chlorargyrite (AgCl), +3% uniaxial strain along [001], other dimensions held by r2SCAN+D4 -> low-frequency dielectric constant 12 [measured: unstrained AgCl (Fm-3m): static permittivity 12.3 (at 2 MHz)]
ordered Ba0.5Sr0.5TiO3 (space group I4mm), +2% biaxial strain in the (100) plane, other dimensions held by PET-OMat-S (machine-learned potential) -> E(ε) − E(0) 8.152 meV/atom, average in-plane stress (tensile positive) 4.774 GPa
ordered MgS0.5Te0.5 (space group P-4m2) by PBE -> frequency of the lowest Γ-point optical mode (negative values denote imaginary frequencies) 89.23 cm⁻¹
ordered Si0.75Ge0.25O2 (space group P2) by LAK -> average volume per atom 8 A^3/atom
As2Ge2Te5 (space group P-3m1), -2% biaxial strain in the (0001) plane by HSE06@PBE -> computed electronic band gap 0.4 eV
NTi, on the lattice of InN by WC (remark: without LO-TO splitting) -> highest phonon wavenumber at q = 0 (without LO–TO splitting) 154 cm⁻¹
orthorhombic tridymite (SiO2) (space group C2221), +0.5% uniaxial strain along [100] by r2SCAN (remark: doubtful) -> harmonic average of the effective mass of holes over crystal directions 2.333 mₑ
BaNiOSe (space group Cmcm) by PET-OMat-S (machine-learned potential) (remark: without LO-TO splitting) -> highest phonon wavenumber at q = 0 (without LO–TO splitting) 571 cm⁻¹
BiLiO6Pb2 (space group R3) by PBEsol -> average volume per atom 14 A^3/atom
C5CrHf2Ti2 (space group R-3m), -2% biaxial strain in the (0001) plane by PBEsol -> average volume per atom 10 A^3/atom
CSiV2 (space group R-3m), on the lattice of Ta2CSi by PBEsol -> N(E) within ~0.2 eV of E_F 1.145 states/eV per atom, average Fermi velocity 2.649 10⁵ m/s
ordered Sc0.5In0.5N (space group R-3m) by PBE -> E_form -0.8 eV/atom
B6Ni20Sn3 (space group Fm-3m), +3% uniaxial strain along [111] by r2SCAN -> average volume per atom 10 A^3/atom [measured: unstrained B6Ni20Sn3 (Fm-3m): volume 10.26 Å³/atom (diffraction)]
ordered Zr0.25Ti0.75Si (space group Cmc21), +1.5% biaxial strain in the (100) plane by r2SCAN -> maximum first-shell bond length around zirconium 2.891 Å, strain perpendicular to the (100) plane -1.078 %
S2W (space group P63/mmc), +1.6% biaxial strain in the (0001) plane, other dimensions held by PBE+D3(BJ) -> computed electronic band gap 0.9 eV [measured: unstrained S2W (layer-type, P63/mmc): band gap 1.35 eV]
Hf3Ge2 (space group P4/mbm), -2% biaxial strain in the (110) plane by r2SCAN -> average volume per atom 18 A^3/atom
AgIn2 (space group Fm-3m) by LAK -> N(E) within ~0.2 eV of E_F 0.381 states/eV per atom, average Fermi velocity 12.48 10⁵ m/s
HfTiS2Se2, sheet by MACE-MPA-0 (machine-learned potential) -> E_form -1.3 eV/atom
Na2S4SnSr (space group I-42m) by PBEsol -> average volume per atom 25 A^3/atom [measured: Na2S4SnSr (R3c): volume 24.32 Å³/atom (296 K, diffraction)]
La2ScAlO6 (space group P4/mmm) by PBE (remark: doubtful) -> harmonic average of the effective mass of holes over crystal directions 1.181 mₑ
InO6RbTi2 (space group I-42m), at 4 GPa by TPSS -> computed electronic band gap 1.8 eV
α-Br3CsPb by PBEsol -> ν_H 0.322, isotropic aggregate V_P 2.650 km/s, transverse sound velocity v_t of the polycrystalline aggregate 1.357 km/s, Debye temperature (elastic) 131.7 K
ordered Na0.5Li0.5GaSe2 (space group C2221), +1.5% uniaxial strain along [010] by PBE -> harmonic average of the effective mass of holes over crystal directions 1.121 mₑ
InN, +1.5% biaxial strain in the (0001) plane by PBEsol -> average volume per atom 16 A^3/atom [measured: unstrained InN (P63mc): volume 15.39 Å³/atom (diffraction)]